[r²SCAN+SOC] ZnCdHgSe₃ (zinc cadmium mercury selenide) in P3m1, no. 156: theoretical energy gap = 0.31 eV
[GGA-PBEsol] NiCrO₄ (nickel(II) chromate) in Cmcm, no. 63, -0.5% uniaxial strain along [100]: theoretical energy gap = 0.00 eV
[HSE06+D3(BJ)-ATM] ordered YSc₂.₅Ga₀.₅N₄ in P4/mmm, no. 123: theoretical energy gap = 1.13 eV
[WC] Ru-Ir compound RuIr in P6̄m2, no. 187, +0.5% biaxial strain in the (10-10) plane: theoretical energy gap = 0.00 eV
[rev-vdW-DF2] ordered GaSe₀.₂₅S₀.₇₅ in P6̄m2, no. 187: theoretical energy gap = 1.10 eV
[GGA-PBEsol] ordered Ga₀.₅In₀.₅As₀.₂₅Sb₀.₇₅ in Pm, no. 6: theoretical energy gap = 0.00 eV
[PBE+D4] CuAsF₄ in Cmmm, no. 65, at 12 GPa: theoretical energy gap = 0.00 eV
[GGA-PBE] Fe-Mn-Ni compound FeMn₂Ni in P4/mmm, no. 123, on the lattice of FePt2Ni: theoretical energy gap = 0.00 eV
[PBE+D3] Ga2Al3P3As2 in Cm, -4.5% biaxial strain in the (100) plane, other dimensions held: theoretical energy gap = 1.01 eV
[HSE06@PBE] Rb₆ClBr₅ in C2/m, no. 12, -0.5% biaxial strain in the (100) plane: theoretical energy gap = 5.28 eV
[r²SCAN] Ba2ZnMoO6 in Fm-3m, -2.25% biaxial strain in the (001) plane: theoretical energy gap = 2.33 eV
[GW (G0W0 from PBE)] rhombohedral tungsten disulphide: theoretical energy gap = 1.44 eV [experiment: optical gap = 2.07 eV (3R)]
[GGA-PBE] LaCN2Cl in P21/m, +4.5% biaxial strain in the (001) plane: theoretical energy gap = 3.20 eV
[HSE06@PBE] ordered Hf₀.₇₅Zr₀.₂₅O₂ in P4̄m2, no. 115, -1% biaxial strain in the (100) plane: theoretical energy gap = 6.38 eV
[GGA-PBE] Nb4WSi in P4/mcc, on the lattice of Nb4FeSi: theoretical energy gap = 0.00 eV
[HSE] AlScBN₃ in P3̄m1, no. 164: theoretical energy gap = 0.00 eV
[GGA-PBE] HfTiSi2O8 in I-4m2, +1.2% biaxial strain in the (001) plane: theoretical energy gap = 2.43 eV
[HSE06@PBE] MgZn₂O₃ (magnesium zinc oxide) in Imm2, no. 44, +5.4% shear strain between [001] and [100]: theoretical energy gap = 3.06 eV [experiment: MgZn2O3 (alloy, P63mc): band gap = 3.99 eV (film, optical transmission)]
[LDA] Hf3ZrS8 in P-4m2: theoretical energy gap = 0.49 eV
[PBE0] AlB₃N₄ in P6̄m2, no. 187: theoretical energy gap = 5.60 eV
[HSE06@PBE] zinc-blende cadmium(II) selenide in F4̄3m, no. 216: theoretical energy gap = 1.33 eV [experiment: band gap = 1.7 eV (sphalerite, 300 K, direct)]
[GW (G0W0 from PBEsol)] MgHfO₃ (magnesium hafnate) in P4mm, no. 99, on the lattice of MgTiO3: theoretical energy gap = 3.46 eV
[GW (G0W0 from PBE)] InAl₂N₃ (indium aluminum nitride) in P3m1, no. 156, -4.5% biaxial strain in the (0001) plane, other dimensions held: theoretical energy gap = 2.17 eV
[HSE06@PBE] MgHg₃Zn₂S₆ (magnesium mercury zinc sulfide) in P3m1, no. 156, -0.75% uniaxial strain along [0001]: theoretical energy gap = 1.25 eV
[GGA-PBE] InCl, sheet, on the lattice of InBr: theoretical energy gap = 2.90 eV
[HSE06@PBE] Ga₂AlN₃ (gallium aluminum nitride) in Cm, no. 8, -1.5% biaxial strain in the (100) plane: theoretical energy gap = 3.76 eV [experiment: Ga2AlN3 (alloy, P63mc): band gap = 4.09 eV (film, photoluminescence peak)]
[rVV10] W3MoSe4Te4 in Pm, +3.6% shear strain between [001] and [010]: theoretical energy gap = 0.00 eV
[GW (G0W0 from PBEsol)] ZnTe in F-43m, +2.4% biaxial strain in the (001) plane: theoretical energy gap = 1.66 eV [experiment: unstrained ZnTe (F-43m): band gap = 2.26 eV (bulk)]
[HSE06@PBE] demicheleite-(Cl) (bismuth sulfide chloride) in Pnma, no. 62: theoretical energy gap = 2.42 eV [experiment: band gap = 1.89 eV (experimental value quoted from Springer Materials)]
[HSE06@PBE] PtSn₂S₅Se in Cm, no. 8, +3% biaxial strain in the (100) plane, other dimensions held: theoretical energy gap = 1.52 eV
[GGA-PBEsol] Li2TaNbO6 in C2: theoretical energy gap = 3.76 eV
[GGA-PBEsol] RuVO4 in Cmmm, -1% biaxial strain in the (001) plane: theoretical energy gap = 0.00 eV